Calculated properties

formula  space group  system  functional  remark  result  expt.
Fe2Al  P-3m1  -  HSEsol  -  atomic volume 12 Å³/atom  -
Ba3Ca2Bi2O2  P-4m2  -  DFT (PBEsol)  -  minimum optical phonon frequency ω_min at the Γ point (imaginary modes negative) -196.6 cm⁻¹  -
Ga2BSb3  Imm2  -  HISS  -  atomic volume 24 Å³/atom  -
CoPt2Cu  Pmmm  -  DFT (r2SCAN)  -  Poisson's ratio (Hill) 0.329; longitudinal sound velocity v_l (polycrystalline) 4.560 km/s; transverse wave speed c_T in a polycrystalline solid 2.300 km/s; elastic Debye temperature θ_D 322.8 K  -
Ca3Mg  P-6m2  -  MACE-MPA-0 (machine-learned potential)  -  formation enthalpy 0.0 eV per atom  -
Mg3MnSe2Te2  R3m  -  DFT (r2SCAN)  not the ground state  net magnetization 0.6 μ_B/atom  -
1T-HfS2  P-3m1  +3% uniaxial strain along [1-100]  MACE-MPA-0+D3(BJ) (machine-learned potential)  -  atomic volume 22 Å³/atom  -
TiTa4Mo  C2/m  -  EAM (force field)  without LO-TO splitting  maximum zone-center phonon frequency (no LO-TO splitting) 240 cm⁻¹  -
Fr4Br3I  Cmmm  -  hybrid DFT (HSE06)  -  atomic volume 55 Å³/atom  -
Y2VAu3  R-3m  -  DFT (r2SCAN)  -  volumetric mass density 10.93 g cm⁻³; avg. NN distance r_NN 2.909 Å; length of lattice vector a 5.670 Å; c-axis length 13.42 Å; average nearest-neighbor distance at the 12-coordinate Au site 3.047 Å  -
ZrGeO4  Cmmm  -0.75% biaxial strain in the (001) plane  DFT (r2SCAN)  -  atomic volume 11 Å³/atom  unstrained ZrGeO4 (I41/a): volume = 10.41 Å³/atom (diffraction)
Mg4SnS4Te  R3m  -  DFT (r2SCAN)  without LO-TO splitting  maximum zone-center phonon frequency (no LO-TO splitting) 356 cm⁻¹  -
CdSnGe2P4  I-4  -  DFT (r2SCAN)  -  near-Fermi-level density of states (DOS, window half-width ≈ 0.2 eV) 0.291 states/eV per atom  -
Ru3WO8  Immm  -  hybrid DFT (HSE06)  -  atomic volume 11 Å³/atom  -
Ti2GaC  R3m  -  DFT (r2SCAN)  -  ρ(300 K) 15 μΩ cm  -
Sn3Ge6Si  R3m  -  hybrid DFT (HSE06)  -  formation enthalpy 0.1 eV per atom  -
Ba2AlBiO6  Fm-3m  -  DFT (r2SCAN)  doubtful: the gap is so narrow that the bands may be inverted  m_e* 0.13 m0  -
Mg3CdSSeTe2  Cm  -  vdW-DF2  -  formation enthalpy -1.1 eV per atom  -
Rb2PoCl6  Fm-3m  -  PBEsol+SOC  -  m_e* 1.26 m0  -
RbFeIrAs2  I-4m2  -  hybrid DFT (HSE06)  -  highest spin magnetic moment among all atomic sites 3.182 μB  -
CSi9  I-4  -  DFT (LDA)  -  m_e* 0.26 m0  -
In2Al2NSb3  P3m1  -  hybrid DFT (HSE06)  -  near-Fermi-level density of states (DOS, window half-width ≈ 0.2 eV) 0.105 states/eV per atom  -
Ta2Ti5  I4/mmm  -  PET-OMAD-S (machine-learned potential)  -  minimum optical phonon frequency ω_min at the Γ point (imaginary modes negative) 62.21 cm⁻¹  -
CaHOAt  C2/m  -  hybrid DFT (HSE06)  -  atomic volume 23 Å³/atom  -